Simulation summary

O₂Se (space group P2₁2₁2₁), Se-site Sb (Sb_{Se}), 1 in 8 | HSE06+D3 | cell length a: 4.257 Å | b lattice parameter: 5.254 Å | c: 8.164 Å | average of the 3 shortest interatomic distances from the doping site: 2.005 Å | relative change in volume per atom: 0.331 %
stannite Cu2CdSnSe4 (space group I-42m), Si substituting for Se, 1 in 16 | r2SCAN meta-GGA | cell length a: 5.825 Å | c: 11.52 Å | average of the 4 shortest interatomic distances from the doping site: 2.432 Å | relative change in volume per atom: -0.507 %
Li₂NiO₃ (space group C2/m), Ni-site Co (Co_{Ni}), 1 in 12 | HSE06 hybrid DFT | cell length a: 4.822 Å | b lattice parameter: 8.342 Å | c: 4.948 Å | average of the 6 shortest interatomic distances from the doping site: 1.863 Å | relative change in volume per atom: 0.110 %
N₆WZr₃ (space group Cmc2₁), W-site vanadium, 1 in 4 | r2SCAN meta-GGA | cell length a: 8.614 Å | b lattice parameter: 10.87 Å | c: 5.281 Å | average of the 4 shortest interatomic distances from the doping site: 1.803 Å | relative change in volume per atom: -1.094 %
LiNbO₂ (space group P6₃/mmc), Nb-site Fe (Fe_{Nb}), 1 in 8 | r2SCAN meta-GGA | cell length a: 2.896 Å | c: 10.38 Å | average of the 6 shortest interatomic distances from the doping site: 2.144 Å | relative change in volume per atom: -0.812 %
Co2HfSi2 (space group I4/mmm), Cu substituting for Co, 1 in 10 | r2SCAN meta-GGA | cell length a: 3.707 Å | c: 9.584 Å | average of the 4 shortest interatomic distances from the doping site: 2.277 Å | relative change in volume per atom: 0.787 %
IORb₃ (space group Pm-3m), I-site Te (Te_{I}), 1 in 7 | r2SCAN meta-GGA | cell length a: 5.567 Å | average of the 12 shortest interatomic distances from the doping site: 3.825 Å | relative change in volume per atom: -0.472 %
Ga₅Mn₂ (space group P4/mbm), Mn-site vanadium, 1 in 12 | DFT (PBEsol) | cell length a: 8.671 Å | c: 2.654 Å | average of the 12 shortest interatomic distances from the doping site: 2.642 Å | relative change in volume per atom: 0.672 %
orthorhombic BiCrO₃, Bi-site Sn (Sn_{Bi}), 1 in 8 | HSE06 hybrid DFT (remark: not the ground state) | cell length a: 5.557 Å | b lattice parameter: 7.703 Å | c: 5.375 Å | average of the 8 shortest interatomic distances from the doping site: 2.485 Å | relative change in volume per atom: -0.560 %
CInY₂Zr (space group P4/mmm), In-site Ag (Ag_{In}), 1 in 6 | r2SCAN meta-GGA | cell length a: 4.887 Å | c: 4.598 Å | average of the 12 shortest interatomic distances from the doping site: 3.377 Å | relative change in volume per atom: -0.239 %
AlAu (space group I4/mcm) | r2SCAN meta-GGA | cell length a: 8.748 Å | c: 4.789 Å
Bi₄S₂Sb₂Te₇ (space group P1), Bi-site Cd (Cd_{Bi}) (site 3 of 4), 1 in 8 | rVV10 | cell length a: 4.324 Å | b lattice parameter: 11.34 Å | c: 11.58 Å | average of the 6 shortest interatomic distances from the doping site: 2.998 Å | relative change in volume per atom: -0.723 %
HPN2 (space group P212121) | DFT (PBEsol) | cell length a: 4.661 Å | b lattice parameter: 4.703 Å | c: 7.033 Å | density: 2.585 g/cm3 | average nearest-neighbor distance ⟨d_NN⟩: 1.320 Å | shortest nearest-neighbor distance: 1.039 Å; vs lab value: a = 4.655, b = 4.659, c = 7.056 Å (synchrotron and neutron powder diffraction, on the paper's own axes)
Ge₄InNi₃Y₂ (space group P-4m2) | r2SCAN meta-GGA (remark: doubtful: the k-mesh, or the interpolation on it, may be too coarse) | cell length a: 4.076 Å | c: 10.31 Å
AsGa₂In₂N₃ (space group P3m1) | r2SCAN meta-GGA | cell length a: 3.561 Å | c: 11.71 Å
C₃N₂Ti₆ (space group C2/m) | r2SCAN meta-GGA | cell length a: 5.276 Å | b lattice parameter: 9.107 Å | c: 5.238 Å | density: 4.921 g/cm3 | average nearest-neighbor distance ⟨d_NN⟩: 2.058 Å | angle between the a and c axes of the conventional cell: 109.6 °